Calculated properties

| Crystal | Space group | System | observed | Functional | Remark | Result |
|---|---|---|---|---|---|---|
| CdI2-type PtSe2 | - | at 3 GPa | - | TPSS | - | D(E) averaged from about 0.2 eV below to about 0.2 eV above EF 0.228 states/eV per atom |
| hexagonal close-packed Ti | - | +0.75% uniaxial strain along [0001] | - | PBEsol | without LO-TO splitting | highest-frequency Γ mode without LO–TO splitting 185 1/cm |
| CuAgSc2 | #99 | - | - | PBEsol | without LO-TO splitting | highest-frequency Γ mode without LO–TO splitting 223 1/cm |
| NiPtCoMn | #47 | - | - | vdW-DF2 | - | magnetization M 1.57 μB per atom |
| SnPb2SeTe2 | #164 | - | - | PBE | - | elastic tensor component C33 62.42 GPa; elastic tensor component C44 39.73 GPa; Voigt-Reuss-Hill Poisson ratio ν_VRH 0.242; speed of sound (longitudinal, polycrystalline) 3.227 km/s; vt (polycrystal) 1.883 km/s; θD from the mean sound velocity 194.3 K |
| MnSe | #194 | at 4 GPa | - | r²SCAN | not the ground state; doubtful: it relaxed to a cell whose proportions differ from the given one's by over 8%; without LO-TO splitting | highest-frequency Γ mode without LO–TO splitting 254 1/cm |
| In4PAs2Sb | Amm2 | - | - | LAK | doubtful: the gap is so narrow that the bands may be crossed or inverted | computed bandgap energy 0.11 eV |
| CaPd5 | P6/mmm | +2.25% shear strain between [11-20] and [0001] | - | PBE | - | D(E) averaged from about 0.2 eV below to about 0.2 eV above EF 0.850 states/eV per atom |
| ferroelectric NbLiO3 | #161 | - | electronic permittivity = 4.5 (single crystal, at 1060 nm, square of refractive index at 1.06 um), refractive index = 2.2 (at 1060 nm, 298 K), size of the birefringence = 0.09 (single crystal, at 589 nm) | r2SCAN+D3(BJ) | - | average electronic part of the relative permittivity 4.902; directionally averaged long-wavelength refractive index 2.214; birefringence (ne − no) -0.057 |
| AlZnScO4 | #160 | -3.6% biaxial strain in the (0001) plane | - | r²SCAN | - | computed bandgap energy 3.79 eV |
| ordered PtGe0.375Si0.625 | #6 | - | - | SevenNet-l3i5 (machine-learned potential) | without LO-TO splitting | highest-frequency Γ mode without LO–TO splitting 364 1/cm |
| Ag3Ni2Sr | #191 | +1% biaxial strain in the (0001) plane, other dimensions held | - | r²SCAN | doubtful | D(E) averaged from about 0.2 eV below to about 0.2 eV above EF 0.520 states/eV per atom |
| IrCs2Cl6 | #225 | - | - | PW91 | - | D(E) averaged from about 0.2 eV below to about 0.2 eV above EF 0.738 states/eV per atom; degree of spin polarisation around EF -86.97 %; largest on-site spin moment 0.546 μB |
| CuAu-ordered GaAs0.5Sb0.5 | #115 | - | GaAs0.5Sb0.5 (alloy, F-43m): band gap = 0.81 eV | WC | - | computed bandgap energy 0.00 eV |
| 4H-SiC | - | +0.8% biaxial strain in the (11-20) plane | unstrained SiC (R3m): volume = 10.33 Å³/atom (diffraction) | PET-OMAD-S (machine-learned potential) | - | volume per atom 10.5 Å^3/atom |
| InSb | - | at 8 GPa | InSb (F-43m) at ambient pressure: volume = 33.85 Å³/atom (diffraction) | PBE+D3(BJ)+SOC | - | volume per atom 30.5 Å^3/atom |